hybrid DFT (HSE06) gives MnP-type SV ((001) biaxial strain, ε = -1%) a cell volume per atom of 13.1 Å³/atom. As measured, unstrained SV (Pnma) has a volume of 14.11 Å³/atom (diffraction). DFT (LDA) gives AlGaN2 [Pmn2_1, No. 31] ((001) biaxial strain, ε = -4.5%) a calculated Eg (direct) of 3.166 eV. PET-OMAD-S (machine-learned potential) gives C6Si4TaTi [P3m1, No. 156] ((10-10) biaxial strain, ε = +2.4%) a cell volume per atom of 11.8 Å³/atom. HISS predicts that CoIn3Ni2 [Cmmm, No. 65] (keeping the Ni2AuIn3 lattice) has a near-Fermi-level density of states (DOS, window half-width ≈ 0.2 eV) of 0.308 states/eV per atom, a spin polarization near EF of -22.90 % and a largest local magnetic moment (spin contribution) of 1.935 Bohr magnetons. revTPSS predicts that CMo2Si [P6_3/mmc, No. 194] (keeping the Ti2CSi lattice) has a near-Fermi-level density of states (DOS, window half-width ≈ 0.2 eV) of 0.634 states/eV per atom. DFT (PBEsol) predicts that hcp Ru [P6_3/mmc, No. 194] has a near-Fermi-level density of states (DOS, window half-width ≈ 0.2 eV) of 0.783 states/eV per atom and a ⟨vF⟩ of 6.642 10⁵ m/s. PET-OMat-S (machine-learned potential) gives B3N2P [I-4m2] (+4.5% uniaxial strain along [100]) (remark: without LO-TO splitting) a highest phonon wavenumber at q = 0 (without LO–TO splitting) of 965 cm-1. DFT (LDA) gives As4Mo2TaW [Amm2, No. 38] a near-Fermi-level density of states (DOS, window half-width ≈ 0.2 eV) of 0.402 states/eV per atom. DFT (r2SCAN) predicts that BaCu2As2 [P4/nmm] (+3.6% shear strain between [001] and [100]) has an average nearest-neighbor distance of 2.656 Å, a shortest Cu nearest-neighbour distance of 2.481 Å and a maximum distance from Cu to its first-shell neighbors of 2.598 Å. rev-vdW-DF2 gives Ruddlesden-Popper Ba2SnO4 [I4/mmm] (-1.6% biaxial strain in the (001) plane) a strain energy per atom of 5.890 meV/atom and a half-trace of the in-plane stress tensor (compression negative) of -3.485 GPa. DFT (PBEsol) predicts that MgAs2 [Pna21] has a transverse wave speed cT in a polycrystalline solid of 2.129 km/s and a θD from the mean sound velocity of 238.0 K. rVV10 gives Bi4P2S3 [P-3m1, No. 164] (keeping the Bi4As2S3 lattice) (remark: without LO-TO splitting) a highest phonon wavenumber at q = 0 (without LO–TO splitting) of 245 cm-1. DFT (LDA) gives GaBi3Se3Te3 [Pm] a lowest q = 0 optical phonon frequency ν_opt (minus sign if imaginary) of -44.40 cm-1. DFT (PBEsol) gives Pd2Ta [Cmcm, No. 63] a cell length a of 8.359 Å, a b lattice parameter of 4.730 Å, a c of 4.706 Å, a ρ_calc of 14.06 g cm⁻³, an average nearest-neighbor distance of 2.694 Å and a shortest Ta nearest-neighbour distance of 2.694 Å. DFT (PBEsol) gives CoO2Pd delafossite ((0001) biaxial strain, ε = +1.2%) (remark: without LO-TO splitting) a highest phonon wavenumber at q = 0 (without LO–TO splitting) of 684 cm-1. In the lab, unstrained CoO2Pd (delafossite, R-3m) shows a highest zone-centre phonon of 730 cm⁻¹ (single crystal). B1WC gives Hf2O8TiZr [Immm, No. 71] (keeping the ZrTiGe2O8 lattice) a calculated Eg (direct) of 4.606 eV. hybrid DFT (HSE06) predicts that AsMg2PSr [P3m1, No. 156] (SL with (m, n) = (3, 3)) has a calculated Eg of 1.92 eV. hybrid DFT (HSE06) predicts that TiNbPtAl3 [Amm2] has a θD from the mean sound velocity of 452.0 K. r2SCAN+SOC gives V2Pt [Fmmm] a near-Fermi-level density of states (DOS, window half-width ≈ 0.2 eV) of 1.135 states/eV per atom and a ⟨vF⟩ of 2.938 10⁵ m/s. DFT (PBEsol) gives Br6CsV [C2/m, No. 12] (keeping the CsVCl6 lattice) an average nearest-neighbor distance of 2.544 Å and an average first-shell bond length around the Br site of 2.406 Å. DFT (PBEsol) gives LaOS [Cmce, No. 64] an E_f of -2.71 eV per atom. DFT (r2SCAN) gives InIr2Mg [Fm-3m, No. 225] a dimensionless electron–phonon coupling λel-ph of 0.114 and an electron mean free path λ (300 K) of 36.70 nm. DFT (PBEsol) predicts that As2GaIn3N2 [Cm, No. 8] ((010) biaxial strain, ε = +0.5%) has a cell volume per atom of 19.8 Å³/atom. r2SCAN+D3(BJ) predicts that FO3SeTl [P2_1/m, No. 11] has a cell volume per atom of 16.0 Å³/atom.